{"compound": "RhTiS3", "space_group": "P21/c", "method": "r2SCAN+rVV10", "atomic volume [Å3/atom]": 16}
{"compound": "FeCrTe₅", "space_group": "P2₁/c", "method": "r2SCAN+rVV10", "atomic volume [Å3/atom]": 26}
{"compound": "BN (boron nitride)", "space_group": "P6₃/mmc", "method": "DFT-r2SCAN", "atomic volume [Å3/atom]": 9, "experiment": "volume = 9.04 Å³/atom (diffraction)"}
{"compound": "Sr₅C₂Te", "space_group": "P-6m2", "method": "DFT-r2SCAN", "atomic volume [Å3/atom]": 42}
{"compound": "AlNbMoO₇", "space_group": "C2/m", "method": "r2SCAN+rVV10", "atomic volume [Å3/atom]": 13}
{"compound": "Sr₂CdPb", "space_group": "Fm-3m", "method": "DFT-r2SCAN", "atomic volume [Å3/atom]": 34}
{"compound": "Zn₁₀Be₃Te₁₃", "space_group": "R3", "method": "r2SCAN+rVV10", "atomic volume [Å3/atom]": 27}
{"compound": "Ga₂MoSe₆", "space_group": "P2₁/c", "method": "r2SCAN+rVV10", "atomic volume [Å3/atom]": 26}
{"compound": "SrLa₂NiTe₅", "space_group": "P2₁/m", "method": "DFT-r2SCAN", "atomic volume [Å3/atom]": 30}
{"compound": "Pt₃Se₄", "space_group": "R-3m", "system": "no spin", "method": "r2SCAN+rVV10", "atomic volume [Å3/atom]": 20}
{"compound": "TiMnFe₄", "space_group": "F-43m", "method": "DFT-r2SCAN", "atomic volume [Å3/atom]": 13}
{"compound": "Ca2SnPF3", "space_group": "P63mc", "method": "DFT-r2SCAN", "atomic volume [Å3/atom]": 18}
{"compound": "CuSc₂O₃(TeO₃)", "space_group": "Pbcm", "method": "r2SCAN+rVV10", "atomic volume [Å3/atom]": 12}
{"compound": "V₃CrRu₄", "space_group": "Im-3m", "method": "DFT-r2SCAN", "atomic volume [Å3/atom]": 13}
{"compound": "Sr₃CoNbN₄", "space_group": "Pnna", "method": "DFT-r2SCAN", "atomic volume [Å3/atom]": 17}
{"compound": "Fe₂O₃ (iron sesquioxide)", "space_group": "C2/m", "method": "r2SCAN+U+rVV10", "atomic volume [Å3/atom]": 11, "experiment": "Fe2O3 (R-3c): volume = 10.04 Å³/atom (diffraction)"}
{"compound": "TcCoSi2", "space_group": "Ibam", "system": "no spin", "method": "DFT-r2SCAN", "atomic volume [Å3/atom]": 12}
{"compound": "Sr₃YGaN₄", "space_group": "P-1", "system": "no spin", "method": "DFT-r2SCAN", "atomic volume [Å3/atom]": 17}
{"compound": "CuCr₃S₅", "space_group": "Pna2₁", "method": "DFT-r2SCAN", "atomic volume [Å3/atom]": 17}
{"compound": "MnGeS₃", "space_group": "P6₃/mmc", "method": "r2SCAN+rVV10", "atomic volume [Å3/atom]": 20}
{"compound": "AuTaSbS₅", "space_group": "P4/nmm", "method": "r2SCAN+rVV10", "atomic volume [Å3/atom]": 26}
{"compound": "Ca3Cr2O7", "space_group": "Cmc21", "method": "r2SCAN+U", "atomic volume [Å3/atom]": 11}
{"compound": "Sr₃Fe₂B₄C₄AsP", "space_group": "Aea2", "method": "DFT-PBEsol", "atomic volume [Å3/atom]": 13}
{"compound": "YFeC", "space_group": "Pnma", "method": "DFT-r2SCAN", "atomic volume [Å3/atom]": 15}
{"compound": "Pd₃SnO₅", "space_group": "C2/c", "system": "no spin", "method": "r2SCAN+rVV10", "atomic volume [Å3/atom]": 12}
{"compound": "Sr₂Th₄H₁₃", "space_group": "P3m1", "method": "DFT-r2SCAN", "atomic volume [Å3/atom]": 14}
{"compound": "IrV₂O₇", "space_group": "P-1", "method": "r2SCAN+rVV10", "atomic volume [Å3/atom]": 10}
{"compound": "BaPoO3", "space_group": "R3c", "method": "DFT-r2SCAN", "atomic volume [Å3/atom]": 17}
{"compound": "AgInS₂ (AIS)", "space_group": "R-3m", "method": "DFT-r2SCAN", "atomic volume [Å3/atom]": 20, "experiment": "volume = 19.76 Å³/atom (diffraction)"}
{"compound": "Ru2VO4F2", "space_group": "Pmn21", "method": "r2SCAN+U", "atomic volume [Å3/atom]": 11}
{"compound": "MgPdV₂O₆", "space_group": "P-1", "method": "r2SCAN+U", "atomic volume [Å3/atom]": 11}
{"compound": "TiCu3P2", "space_group": "R-3m", "method": "r2SCAN+rVV10", "atomic volume [Å3/atom]": 13}